Computed values

HgZnSe$_2$ (space group R3m), $\mathrm{Hg_{Zn}}^{0}$ center, vs. pure elements, 28 atoms/cell; r2SCAN meta-GGA; formation energy: 1.10 eV
beta-GaS (space group P6$_3$/mmc), isolated sheet, 3 ML; r2SCAN+D3(BJ); effective mass of electrons: 0.50 m_e
rutile-type ZrO2 (space group P42/mnm), (100) surface, 9.8 Å film; DFT (PBE); average nearest-neighbor distance ⟨d$_{NN}$⟩: 2.020 angstrom; geometric slab thickness excluding atomic radii: 9.359 angstrom; shortest interatomic contact: 1.998 angstrom
Ge (space group Ia-3); MACE-MPA-0 (machine-learned potential); V/N: 21.7 Å3/atom [experiment: Ge (Fd-3m): volume = 22.64 Å³/atom (298 K, diffraction)]
LuInAsCl, $\mathrm{V_{Cl}}^{0}$ center in a sheet, 36-atom simulation cell; DFT (PBEsol) (remark: doubtful); electron affinity (EA): 3.39 eV
Hf$_2$CoAuSn$_2$(11-20) (space group R3m), 6.6 Å thick; MACE-MPA-0 (machine-learned potential); surface formation energy: 1.43 J/m²
Hf$_3$ZrS$_8$ (space group P-3m1), isolated sheet, number of layers: 1; DFT-LDA; calculated electronic band gap: 0.93 eV
Al$_2$CO(010) (space group Ima2), 7.8 Å thick; DFT (PBE); surface formation energy: 1.30 J/m²
KCl, (110)-oriented slab, thickness ~9 Å, Rb replacing the outermost K atoms; HSE06@PBE; ionization energy: 6.65 eV
CdO (space group Fm-3m); DFT-LDA; electronic density of states near the Fermi level (within about 0.2 eV): 0.039 states/eV per atom
Ga$_3$PAs$_2$(100) (space group Imm2), 7.9 Å thick; DFT (PBEsol); average nearest-neighbor distance ⟨d$_{NN}$⟩: 2.370 angstrom; geometric slab thickness excluding atomic radii: 6.516 angstrom; shortest interatomic contact: 2.325 angstrom
PtPdGeSi(100) (space group Pmn2$_1$), 8.9 Å thick; DFT (PBEsol); electronic density of states near the Fermi level (within about 0.2 eV): 0.418 states/eV per atom
Rb3KH2F2 (space group I4/mmm), neutral H vacancy, 32-atom cell; DFT (PBEsol); calculated widest gap in the density of states around E$_F$: 2.015 eV; calculated HOMO-LUMO gap: 0.627 eV
Bi$_2$O$_3$(0001) (space group R-3c), 9.2 Å thick; r2SCAN meta-GGA; electron affinity (EA): 1.74 eV
HfO2 (space group Pca21); HSE06@PBE; calculated electronic band gap: 6.33 eV [experiment: HfO2 (monoclinic, P21/c): band gap = 5.7 eV]
MoGeSi (space group I4mm), (100) surface, 8.1 Å film; DFT (PBE); electronic density of states near the Fermi level (within about 0.2 eV): 0.631 states/eV per atom